With DFT (LDA), we obtain for CrFeCoAg (F-43m) (remark: doubtful) a mean atomic volume of 12.2 Å³/atom. When Sn (I41/amd) is measured, the volume is 27.06 Å³/atom (298 K, diffraction). Calculations on Sn (tin) (#221) with DFT-r2SCAN yield a mean atomic volume of 28.6 Å³/atom. With SevenNet-0 (machine-learned potential), we obtain for Ni₃AgCuIn (#187) (at 2.5 GPa) a mean atomic volume of 13.6 Å³/atom. With GFN1-xTB (tight binding), we obtain for HfSi₂N₄ (#160) a mean atomic volume of 10.1 Å³/atom. Calculations on CaTi₂O₅ (#59) (at 10 GPa) with PET-MAD-S 1.6 (machine-learned potential) (remark: doubtful: it relaxed to a cell whose proportions differ from the given one's by over 8%) yield a mean atomic volume of 10.9 Å³/atom. Calculations on CoFe₂ (#69) (under biaxial strain of -2% in the (001) plane) with DFT-PBE yield a mean atomic volume of 11.2 Å³/atom. With PBE+D3(BJ), we obtain for AgLi₃O₈ (#38) a mean atomic volume of 11.2 Å³/atom. Calculations on YCrO₃ (yttrium chromite) (#167) with SevenNet-0 (machine-learned potential) yield a mean atomic volume of 11.4 Å³/atom. With DFT-PBEsol, we obtain for RuWCN (#25) a mean atomic volume of 10.0 Å³/atom. With SevenNet-l3i5 (machine-learned potential), we obtain for CoPtNi (#156) (uniaxial [112̄0] strain of -0.75%) a mean atomic volume of 13.0 Å³/atom. Calculations on defect chalcopyrite CdAl₂Te₄ (uniaxial [100] strain of -1%) with MACE-MPA-0 (machine-learned potential) yield a mean atomic volume of 34.0 Å³/atom. With PBE+rVV10L, we obtain for InNaO (#123) (under biaxial strain of -1.2% in the (001) plane) a mean atomic volume of 16.7 Å³/atom. With DFT-PBEsol, we obtain for Fe2CoPd (Pmmm) a mean atomic volume of 12.2 Å³/atom. Calculations on ordered Hf₀.₅Zr₀.₅I₄ (#3) with PBE+D3(BJ) yield a mean atomic volume of 39.8 Å³/atom. Calculations on cubic lithium bismuthide with DFT-r2SCAN yield a mean atomic volume of 18.6 Å³/atom. Calculations on BaPb2Bi2 (P-3m1) with DFT (LDA) yield a mean atomic volume of 36.5 Å³/atom.